* WMoSe2Te2 in P3m1, As substituting for Se (next to 3 W), 25% As: LDA calculated energy gap between occupied and unoccupied states 0.000 eV
* zinc-blende GaP in F-43m, no. 216, (110) slab, 17.3 Å thick: PBEsol valence band maximum below the vacuum level 5.3 eV [measured: ionisation energy = 6.01 eV ((110) face)]
* YPtCd in I4mm, (110) surface, 12.9 Å film: LDA work function Φ 4.1 eV
* hexagonal WMoRu6 in P-6m2, no. 187, neutral nitrogen interstitial (N_i), 24-site supercell, all Δμ = 0 relative to the elemental phases: r2SCAN (remark: doubtful: it includes the strain energy of another functional's geometry) ΔEf 0.2 eV
* hexagonal Y5Pb3 in P63/mcm, no. 193, neutral hydrogen interstitial (H_i), 32-site supercell, μ_Pb at the Pb-rich limit: PET-OMAD-S (machine-learned potential) ΔEf -0.7 eV
* Mo2SSe3 in C2/m, sheet, 1 layer: PBE+D3(BJ) mean nearest-neighbour distance 2.465 Å, thickness d from the bottommost to the topmost atom 3.402 Å, a 3.247 Å, unit cell dimension b 5.620 Å
* triclinic Bi2V2O7Cl in P1, no. 1, two solute atoms far from each other: r2SCAN net spin magnetisation per cell 2 Bohr magnetons, maximum atom-resolved spin moment 0.699 Bohr magnetons
* MnP-type WP, (001) slab, 9.4 Å thick: PBE density of states within about 0.2 eV of the Fermi energy 0.576 states/eV per atom
* ZrO2, thin (010)-oriented layer, roughly 10 Å in thickness, outermost O sites occupied by Se: LDA valence band maximum below the vacuum level 6.7 eV
* tetragonal YScCu2 in P4/mmm, no. 123: AM05 density of states within about 0.4 eV of the Fermi energy 0.758 states/eV per atom, Voigt–Reuss–Hill shear modulus 41.40 GPa, VRH-averaged elastic modulus E 107.6 GPa
* rhombohedral ScInO3 in R3c, no. 161: r2SCAN volume per atom 12 Å³ per atom
* rhombohedral Ge in R-3m, no. 166, neutral germanium self-interstitial (Ge_i), (111) biaxial strain ε = +2%, 32-atom cell, relative to the pure elements: optB86b-vdW (remark: doubtful: it includes the strain energy of another functional's geometry) ΔEf 2.8 eV
* BP, two-dimensional crystal: PBEsol mean nearest-neighbour distance 1.848 Å, thickness d from the bottommost to the topmost atom 0.000 Å, average distance d_avg from P to the 3 nearest atoms 1.848 Å
* α-quartz GeO2, (0001) slab, 7.6 Å thick: PBE+D3(BJ) calculated band-gap energy 2.7 eV [measured: bulk GeO2 (hexagonal, quartz type, P3121): band gap = 6.6 eV]
* hexagonal LaIrCd in P-62m, no. 189: PET-OMat-S (machine-learned potential) Voigt–Reuss–Hill shear modulus 29.08 GPa, VRH-averaged elastic modulus E 78.66 GPa, elastic constant C11 116.3 GPa, elastic constant C12 71.51 GPa, elastic constant C13 73.30 GPa, elastic constant C33 131.8 GPa
* SrPd2P2 in I4/mmm, (100) surface, 6.3 Å film: LDA (remark: doubtful) density of states within about 0.2 eV of the Fermi energy 0.480 states/eV per atom